{"formula": "bismuthinite (bismuth(III) sulfide)", "xc": "r²SCAN", "average volume per atom [Å3/atom]": 26.1, "measured": "volume 25.35 Å³/atom (diffraction)"}
{"formula": "hydrogen dissolved in Rh alloyed with 10 ppm Cu at 145 °C", "xc": "LDA", "trap binding energy (EB) [eV]": 0.0765, "log10 of the apparent diffusion coefficient in m²/s": -13.04, "base-10 logarithm of the apparent Sieverts coefficient in mol/(m³ Pa^½)": 0.142, "log₁₀ of the gas permeability in mol/(m·s·Pa^(1/2))": -12.90}
{"formula": "K2NiP", "sg": "Cmcm", "xc": "r²SCAN", "theoretical density [g/cc]": 2.74, "cohesive energy [eV/atom]": 2.77, "density of states at the Fermi level [per eV per atom]": 0.267}
{"formula": "orthorhombic Al6 O11 Sr2", "sg": "#58", "xc": "r²SCAN", "average volume per atom [Å3/atom]": 11.8, "measured": "volume 11.84 Å³/atom (diffraction)"}
{"formula": "monoclinic K8 O9 Sb2", "sg": "#12", "xc": "r²SCAN", "magnetic moment per atom [μ_B/atom]": 0.00}
{"formula": "Σ5(210) grain boundary in copper with co-segregated carbon and niobium", "xc": "PBE", "work per unit area to separate the interface into two free surfaces [J/m^2]": 2.69, "segregation energy E_seg [eV per solute]": -1.55, "grain boundary expansion [Å]": 1.02}
{"formula": "vacancy-ordered double perovskite cesium hexachlorohafnate", "case": "gap: HSE06", "xc": "the Bethe-Salpeter equation (on r2SCAN's bands, from HSE06's gap)", "first optically allowed excitonic transition energy (using the HSE06 bandgap) [eV]": 3.97}
{"formula": "Pa9Sc", "sg": "P4/nmm", "xc": "r²SCAN", "formation energy per atom [eV/atom]": 0.05}
{"formula": "orthorhombic Ac1 Ga1 Ir1 Sn2", "sg": "#63", "xc": "r²SCAN", "theoretical density [g/cc]": 10.03, "E_compound − E_competing phases [meV/atom]": 40, "cohesive energy [eV/atom]": 4.67, "density of states at the Fermi level [per eV per atom]": 0.35}
{"formula": "monoclinic Cu1 Fe2 S6(010) slab", "sg": "#14", "xc": "r2SCAN+rVV10", "WF [eV]": 5.07}
{"formula": "cubic Be1 Pt1 Sr1", "sg": "#198", "xc": "r2SCAN+rVV10", "formation energy per atom [eV/atom]": -0.61}
{"formula": "rhombohedral B2 O6 Pb1 Ti1", "sg": "#148", "xc": "r2SCAN+rVV10", "average volume per atom [Å3/atom]": 11.3}